Simulation summary

According to DFT-PBEsol, tetragonal BaAuGa2Al (I-4m2) (remark: without LO-TO splitting) has a top zone-centre optical mode of 240 cm^-1.
According to DFT-PBEsol, RbPS2 (Cc) has an average ε∞ of 4.370 and a directionally averaged long-wavelength refractive index of 2.090.
At the DFT-PBEsol level, tetragonal Na5LiSb2 (P4/mmm) shows a max. Γ phonon freq. (computed cell) of 206.8 cm^-1.
At the HSE06+D3(BJ) level, TiMoS4 (R3m) (-2.4% uniaxial strain along [1-100], other dimensions held) shows a calculated Eg of 0.00 eV.
At the DFT-r2SCAN level, tetragonal CaZnGa3 (I-4m2) shows a ρ0λ along c of 38.27 10⁻¹⁶ Ω m².
At the DFT-r2SCAN level, monoclinic K2AcYSe4 (P2/m) (remark: doubtful) shows an effective mass of electrons of 0.56 m_0.
According to DFT-PBEsol, pyrite-type PtP2 (Pa-3) has a mass density of 9.248 g/cm3, a mean NN distance of 2.254 Å, a lattice parameter a of 5.694 Å and a mean bond length between the P site and its 4 nearest neighbours of 2.338 Å. In experiments on PtP2 (Pa-3), the density is 9.01 g/cm³ and a = 5.696 Å (Guinier X-ray powder diffraction).
At the r2SCAN+rVV10 level, La2MnCoSi6 (Amm2) shows a V/N of 17.0 A^3/atom.
According to TPSS, Fe3AlSi2 (P4/mmm) has a D(E) averaged from about 0.4 eV below to about 0.4 eV above EF of 0.620 states/eV per atom.
According to SevenNet-0 (machine-learned potential), monoclinic Y2BiSbTe6 (Pm) has a GH of 11.24 GPa, an isotropic Young's modulus in the Voigt–Reuss–Hill (VRH) scheme of 30.60 GPa, a VRH Poisson's ratio of 0.361, a longitudinal sound velocity vl (polycrystalline) of 2.855 km/s, a transverse sound velocity vt of the polycrystalline aggregate of 1.331 km/s and a Debye temperature (elastic) of 138.6 K.
According to DFT-PBEsol, monoclinic ZnInCd3 (Cm) (on the lattice of ZnInGa3) has a calculated Eg of 0.00 eV.
According to DFT-r2SCAN, hexagonal Fr6Se2IBr (P-6m2) (+1% biaxial strain in the (0001) plane) has a V/N of 60.1 A^3/atom.
At the DFT-r2SCAN level, monoclinic YScGe2O7 (C2) (-1.6% biaxial strain in the (001) plane) shows a frequency of the lowest Γ-point optical mode (negative values denote imaginary frequencies) of 77.25 cm^-1.
At the DFT-r2SCAN level, MoNi3 (P63/mmc) shows a V/N of 11.6 A^3/atom. In the lab, MoNi3 (Pmmn) shows a volume of 11.90 Å³/atom (diffraction).
At the mTASK level, monoclinic TiSi2O6 (C2) shows a calculated Eg of 5.46 eV.
At the r2SCAN+SOC level, TiNb2C2 (Immm) shows a V/N of 12.9 A^3/atom.